Simulation summary

N2SeSnV4 (P-6m2) | LDA+U | calculated band gap 0.00 eV
KLuO2 (P6_3/mmc), applied [1-100]–[11-20] shear of +2.25% | DFT-HSE06 | calculated band gap 5.30 eV
O6PbSrTi2 (Pmm2) | DFT-HSE06 | calculated band gap 3.39 eV [lab value: Pb0.5Sr0.5TiO3 (alloy): optical gap 3.55 eV (film)]
GeTe2 (Fdd2), -1.5% biaxial strain in the (001) plane | DD-r2SCANH | calculated band gap 1.41 eV [lab value: GeTe2 (phase not stated): optical gap 0.84 eV (film, annealed at 60 °C, partly crystallised, Tauc plot)]
AgInSnTi (Pmmm), in the unit cell of ZrAgInSn | DFT-r2SCAN | calculated band gap 0.00 eV
Al2As2GaP (I-4m2), +2% uniaxial deformation along [001], cell otherwise fixed | DFT-r2SCAN | calculated band gap 1.69 eV
As3Ga2Na6P (Cm), in the unit cell of Na6Al2As3P | DSH | calculated band gap 1.82 eV
H6NaRuY (F-43m), -2.4% (111) biaxial strain | PBEsol+DMFT | calculated band gap 2.71 eV
Cs2AgTaSe4 (Fddd) | sX-LDA | calculated band gap 2.61 eV
As3Ga2In2Sb (P3m1), at 0.5 GPa | optB88-vdW | calculated band gap 0.00 eV
BaCuSe3Y (Cmcm), ε_biax = -3% in the (001) plane, all other strains zero | DFT-HSE06 | calculated band gap 1.62 eV
NiPtS4 (C2/m) | rVV10 | calculated band gap 0.00 eV
Ag2AsBa2P (P-6m2) | B3LYP | calculated band gap 0.96 eV
orthorhombic CuO2Sr, -3% (010) biaxial strain | DFT-HSE06 (remark: doubtful: a missing or small moment may come from starting with too little spin, or none) | calculated band gap 0.00 eV [lab value: unstrained CuO2Sr (Cmcm): band gap 1.42 eV (single crystal, 300 K, polarized absorption)]
S3SeVW (P3m1) | r2SCAN+rVV10 | calculated band gap 0.00 eV
SnGeSi (C2/m), -1.6% biaxial strain in the (100) plane | DFT-r2SCAN (remark: doubtful: the gap is so narrow that the bands may be crossed or inverted) | calculated band gap 0.12 eV
GaSbO4 (P21/c) | DFT (LDA) | calculated band gap 0.85 eV
TiVGaAl (Pmmm) | DFT-HSE06 | calculated band gap 0.00 eV
AlAuCuHf (F-43m), in the unit cell of HfIrCuAl | HISS | calculated band gap 0.00 eV
AgCd5Pd2 (Cmmm) | DFT-r2SCAN | calculated band gap 0.00 eV
silver aluminium sulfide (Pna2_1) | DFT-HSE06 | calculated band gap 3.31 eV [lab value: AgAlS2 (I-42d): band gap 3.13 eV (single crystal, room-temperature gap)]
Ca6Ge2O (Fm-3m) | r2SCANh | calculated band gap 0.97 eV
Cl2INa (P6_3/mmc) | DFT-HSE06 | calculated band gap 2.44 eV
Br2ClK3 (P-3m1), at 1.5 GPa | DD-RSH-CAM | calculated band gap 8.11 eV
Ba2Ca2OP2 (I4/mmm) | DD-r2SCANH | calculated band gap 1.54 eV
BCu2GaTe4 (I-4), -0.5% uniaxial strain parallel to [100] | DFT-PBEsol | calculated band gap 0.73 eV
Cl2Cs2I2Sn (I4/mmm), -0.8% (100) biaxial strain | HISS+SOC | calculated band gap 2.07 eV [lab value: unstrained Cl2Cs2I2Sn (I4/mmm): band gap 2.62 eV]
VCr2S6 (P-31m) | r2SCAN+rVV10 | calculated band gap 0.00 eV
Co4S3OCl4 (P3m1) | rVV10 | calculated band gap 0.55 eV
HgMgO2 (R-3m), +2% uniaxial deformation along [1-100], cell otherwise fixed | PBEsol+D3(BJ) | calculated band gap 1.72 eV
AlMgZn (I4mm) | DFT-HSE06 | calculated band gap 0.00 eV
Cd4Mg2S3Se3 (Cm), in the unit cell of Mg2Pb4S3Se3 | DFT-HSE06 | calculated band gap 1.35 eV